Volume, by material and method

### Nb5Te4 (I4/m)
| source | value | notes |
|---|---|---|
| DFT-LDA | 20.91 Å³/atom | calculated |
| r2SCAN meta-GGA | 22.19 Å³/atom | calculated |
| DFT (PBE) | 22.2 Å³/atom | calculated |
| DFT (PBEsol) | 21.25 Å³/atom | calculated |
| HSE06 hybrid DFT | 21.55 Å³/atom | calculated |
| lab | 21.63 Å³/atom | diffraction |

### Tb2Al3Si2 (C2/m)
| source | value | notes |
|---|---|---|
| r2SCAN meta-GGA | 19.08 Å³/atom | calculated |
| lab | 18.96 Å³/atom | diffraction |

### VPt3 (Pm-3m)
| source | value | notes |
|---|---|---|
| DFT (PBE) | 15.04 Å³/atom | calculated |
| HSE06 hybrid DFT | 14.86 Å³/atom | calculated |
| DFT (PBEsol) | 14.47 Å³/atom | calculated |
| AM05 | 14.37 Å³/atom | calculated |
| HISS | 14.82 Å³/atom | calculated |
| lab | 14.59 Å³/atom | diffraction |
| lab | 14.49 Å³/atom | diffraction |

### Li6NBr3 (Fm-3m)
| source | value | notes |
|---|---|---|
| DFT-LDA | 16.55 Å³/atom | calculated |
| DFT (PBEsol) | 17.5 Å³/atom | calculated |
| PET-OMat-S (machine-learned potential) | 18.23 Å³/atom | calculated |
| r2SCAN meta-GGA | 17.99 Å³/atom | calculated |
| DFT (PBE) | 18.28 Å³/atom | calculated |
| lab | 17.59 Å³/atom | diffraction |

### C6H20CuN4O6 (P-1)
| source | value | notes |
|---|---|---|
| r2SCAN+rVV10 | 7.97 Å³/atom | calculated |
| lab | 8.40 Å³/atom | 167 K, diffraction |

### C31H16Br2N9 (P-1)
| source | value | notes |
|---|---|---|
| r2SCAN+D3(BJ) | 11.9 Å³/atom | calculated |
| PET-OMAD-S+D3(BJ) (machine-learned potential) | 11.63 Å³/atom | calculated |
| rVV10 | 11.87 Å³/atom | calculated |
| lab | 12.22 Å³/atom | 293 K, diffraction |

### BaCu2Se2 (Pnma)
| source | value | notes |
|---|---|---|
| r2SCAN meta-GGA | 21.68 Å³/atom | calculated |
| DFT-LDA | 20.25 Å³/atom | calculated |
| DFT (PBE) | 22.08 Å³/atom | calculated |
| DFT (PBEsol) | 20.78 Å³/atom | calculated |
| HSE06 hybrid DFT | 22.02 Å³/atom | calculated |
| lab | 21.78 Å³/atom | diffraction |

### K3LiSiO4 (P21/c)
| source | value | notes |
|---|---|---|
| r2SCAN meta-GGA | 15.2 Å³/atom | calculated |
| lab | 15.41 Å³/atom | diffraction |

### MgHPO3·6H2O (R3)
| source | value | notes |
|---|---|---|
| r2SCAN+rVV10 | 8.3 Å³/atom | calculated |
| lab | 8.66 Å³/atom | 293 K, diffraction |
| lab | 8.53 Å³/atom | 108 K, diffraction |

### LiMnP2O7 (P21)
| source | value | notes |
|---|---|---|
| r2SCAN+U | 11.75 Å³/atom | calculated |
| PBE+U | 12.28 Å³/atom | calculated |
| lab | 11.58 Å³/atom | diffraction |

### LaAu2In4 (Pnma)
| source | value | notes |
|---|---|---|
| r2SCAN meta-GGA | 23.46 Å³/atom | calculated |
| BEEF-vdW | 24.91 Å³/atom | calculated |
| lab | 22.74 Å³/atom | 293 K, diffraction |

### DyMn6Ge6 (P6/mmm)
| source | value | notes |
|---|---|---|
| DFT (PBE) | 14.57 Å³/atom | calculated |
| r2SCAN meta-GGA | 14.54 Å³/atom | calculated |
| lab | 14.73 Å³/atom | diffraction |
| lab | 14.85 Å³/atom | diffraction |

### C16H14N2O10 (P-1)
| source | value | notes |
|---|---|---|
| r2SCAN+rVV10 | 9.23 Å³/atom | calculated |
| lab | 10.26 Å³/atom | 298 K, diffraction |
| lab | 10.25 Å³/atom | 298 K, diffraction |

### CsMg2P3O10 (Pbcn)
| source | value | notes |
|---|---|---|
| r2SCAN meta-GGA | 14.82 Å³/atom | calculated |
| lab | 14.72 Å³/atom | 293 K, diffraction |

### C2H3ClCuN (Pnma)
| source | value | notes |
|---|---|---|
| r2SCAN+rVV10 | 12.05 Å³/atom | calculated |
| lab | 13.11 Å³/atom | diffraction |

### C5H10ClN3 (P21/c)
| source | value | notes |
|---|---|---|
| r2SCAN+rVV10 | 9.22 Å³/atom | calculated |
| lab | 9.56 Å³/atom | 150 K, diffraction |